| compound | space group | case | functional | volume [Å³/atom] | measured |
|---|---|---|---|---|---|
| copper selenate (CuSeO4) | Cmcm | under uniaxial strain of -0.75% in the [100] direction | DFT-PBEsol | 11.9 | - |
| Al5Cu4Ni | C2/m | - | PET-OMat-S (machine-learned potential) | 13.7 | - |
| B2 RuAl | - | - | DFT (LDA) | 13.0 | volume = 13.39 Å³/atom (diffraction) |
| zinc blende Si0.5Ge0.5 | - | - | PBEsol+SOC | 21.5 | - |
| Zn3Ag3Au2 | P4mm | - | DFT-PBEsol | 15.7 | - |
| SnTl2Ca | P4/mmm | - | DFT-PBEsol | 26.6 | - |
| ordered Sn0.5Ge0.5S | Pmc2_1 | - | rev-vdW-DF2 | 22.7 | - |
| Nb2W | Fmmm | - | MACE-MPA-0 (machine-learned potential) | 17.4 | - |
| NbHfO4 | P-4m2 | - | DFT-PBE | 11.0 | - |
| Ruddlesden-Popper Sr2SnO4 | I4/mmm | - | DFT-PBEsol | 14.8 | - |
| ordered Mg0.75Cd0.125Zn0.125S | Cmmm | - | DFT (LDA) | 17.0 | - |
| ordered Hf0.5Ti0.5S2 | I4_1/amd | - | DFT-PBEsol | 21.6 | - |